Fe$_{3}$Li$_{2}$O$_{8}$Sb in P6$_{3}$mc; r2SCAN+U; calculated energy gap 2.00 eV
ordered CsI$_{0.8}$Br$_{0.2}$ in I4/m; DFT-HSE06; formation enthalpy -1.74 eV per atom
CrN$_{3}$Ti$_{3}$ in P4/mmm; DFT-r2SCAN; maximum local magnetic moment 2.39 Bohr magnetons; saturation magnetization 0.00 T; magnitude of the spin polarization at the Fermi level 0.0 %; lowest energy among non-FM spin configurations, referenced to FM -151.8 meV per magnetic atom
CCo$_{2}$ in Pnnm; DFT-PBE; net magnetization 0.00 μ_B/atom
LiNi$_{2}$O$_{4}$V in P$\bar{1}$; r2SCAN+U; formation enthalpy -1.83 eV per atom
BaCdS$_{2}$ in R$\bar{3}$m; DFT-r2SCAN; formation enthalpy -1.50 eV per atom
double perovskite IrLa$_{2}$LiO$_{6}$; DFT-PBE; volume 12.7 Å3/atom; vs measured: volume = 12.29 Å³/atom (diffraction)
Br$_{5}$Fe$_{4}$H$_{3}$O$_{3}$ in P1; DFT-r2SCAN; calculated density 4.25 g/cm3; E$_{hull}$ (compound itself excluded from the hull) 49 meV atom⁻¹; cohesive energy of the solid 3.64 eV per atom
Er1 H6 Mg1 Ru1 in F-43m; DFT-r2SCAN; formation enthalpy -0.48 eV per atom
O$_{6}$RaSrTh$_{2}$ in P2$_{1}$/m; DFT-r2SCAN; net magnetization 0.00 μ_B/atom
Cu$_{6}$GdIO$_{8}$ in Fm$\bar{3}$m; DFT-r2SCAN; formation enthalpy -1.19 eV per atom
CaEuSi$_{4}$ in I$\bar{4}$m2; DFT-r2SCAN; compression modulus 66 GPa
AsO$_{4}$V in I4$_{1}$md; DFT-r2SCAN; maximum local magnetic moment 1.40 Bohr magnetons; saturation magnetization 0.00 T; magnitude of the spin polarization at the Fermi level 0.0 %; lowest energy among non-FM spin configurations, referenced to FM -9 meV per magnetic atom
K$_{2}$P$_{2}$Zr in Ibam; DFT-PBE; calculated E$_{g}$^dir 0.86 eV
Cl$_{3}$PS in Pnma; r2SCAN+D4; formation enthalpy -0.73 eV per atom
NiZn$_{2}$ in P4/mmm; DFT-r2SCAN; calculated density 7.20 g/cm3; cohesive energy of the solid 2.72 eV per atom; electronic density of states at the Fermi level N(E$_{F}$) 0.33 per eV per atom
Cl$_{4}$S$_{2}$Se$_{8}$ in P1; r2SCAN+rVV10; formation enthalpy -0.13 eV per atom
Cl$_{3}$P in Pnma; r2SCAN+rVV10; calculated density 2.09 g/cm3; E$_{hull}$ (compound itself excluded from the hull) -95 meV atom⁻¹; cohesive energy of the solid 2.74 eV per atom
Ce$_{3}$Te in Pm$\bar{3}$m; DFT-PBE; net magnetization 0.67 μ_B/atom
La2AsTe in I41/amd; DFT-r2SCAN; compression modulus 63 GPa
Cl$_{3}$CsIn in Fm$\bar{3}$m; r2SCAN+rVV10; formation enthalpy -1.78 eV per atom
Au$_{3}$C$_{6}$CdKN$_{6}$ in C2; DFT-r2SCAN; calculated E$_{g}$^dir 2.86 eV
MgO; r2SCANh; calculated energy gap 6.64 eV; vs measured: band gap = 7.77 eV (rocksalt, 300 K)
BaLaFe8 in P4/mmm; DFT-r2SCAN; volume 17.8 Å3/atom
KCuThSe3 in Cmcm; DFT-r2SCAN; net magnetization 0.00 μ_B/atom
Fe1 Mo1 O6 Ra2 in Fm-3m; DFT-r2SCAN; maximum local magnetic moment 3.73 Bohr magnetons; saturation magnetization 0.34 T; magnitude of the spin polarization at the Fermi level 100 %
ordered PbZr$_{0.5}$Ti$_{0.5}$O$_{3}$ in R3; DFT-HSE06; calculated energy gap 3.75 eV
Ta2VOs3 in P63/mmc; DFT-r2SCAN; formation enthalpy -0.26 eV per atom
Heusler Cu$_{2}$InMn; DFT-r2SCAN; shear modulus μ 37 GPa; Young's modulus 101 GPa
Cl$_{6}$Cs$_{2}$GdLi elpasolite; r2SCAN+rVV10 (remark: the magnetic order is undecided); net magnetization 0.70 μ_B/atom
Ge$_{3}$O$_{12}$Sb$_{4}$ in R3; DFT-PBE; formation enthalpy -1.39 eV per atom
V3WB4 in Pmm2; DFT-PBE; volume 9.4 Å3/atom